According to AM05, Ge₃Se₂Te in P2₁/m (remark: doubtful: the k-points may have missed a band edge, or a crossing of bands) has a theoretical E_LUMO − E_HOMO of 0.079 eV.
At the r²SCAN level, Ru₂CuAl₃ in P4/mmm shows a volume of 13.2 Å³/atom.
According to r²SCAN, β-MoSi₂ in P6₂22 has a theoretical E_LUMO − E_HOMO of 0.153 eV.
At the PET-MAD-S 1.6 (machine-learned potential) level, Y₃RhGa₃Sn₂ in P6̄2m shows a minimum optical phonon frequency ω_min at the Γ point (imaginary modes negative) of 86.48 1/cm.
At the r²SCAN level, TaNbAl₂F₁₀ in C2/m shows a crystallographic density D_x of 5.005 g cm⁻³, an average nearest-neighbour interatomic distance of 1.844 Å, a unit-cell edge length a of 9.039 Å, a cell length b of 6.399 Å, a length of lattice vector c of 7.182 Å and a cell angle beta (conventional cell) of 124.2 deg.
At the TASK level, ZnAlAsSe in R3m shows a harmonic average of the effective mass of holes over crystal directions of 0.327 m₀.
At the GGA-PBEsol level, PbSbO2Cl in Cmcm shows a K_0 of 58 GPa.
At the HSE level, the (10-10) surface of Cd5ZnTe6 in P31m (6.8 Å film) shows a theoretical energy gap of 2.56 eV.
According to PET-MAD-S 1.6 (machine-learned potential), ScPd2Sn in P63/mmc has a volume of 18.5 Å³/atom. Experiment gives ScPd2Sn (Fm-3m) a volume of 17.19 Å³/atom (diffraction).
At the HISS+SOC level, a Ta₂RuPt(001) slab in C2/m (slab thickness = 9.7 Å) shows a work function Φ of 4.42 eV.
At the GGA-PBEsol level, a (001) film of Fe5Ni6Ge (about 10 Å thick (on the ordered crystal's own axes)) shows a unit-cell edge length a of 3.525 Å, a cell length b of 7.089 Å, an average nearest-neighbour interatomic distance of 2.438 Å and an out-of-plane distance between the outermost atoms of 8.903 Å.
At the r2SCAN+SOC level, substitutional mercury on the indium site (Hg_In) (site 3 of 5) in In₅N₃P₂ in Cm (1 in every 15 substituted) (remark: doubtful: it includes the strain energy of another functional's geometry) shows a substitution energy of 1.05 eV.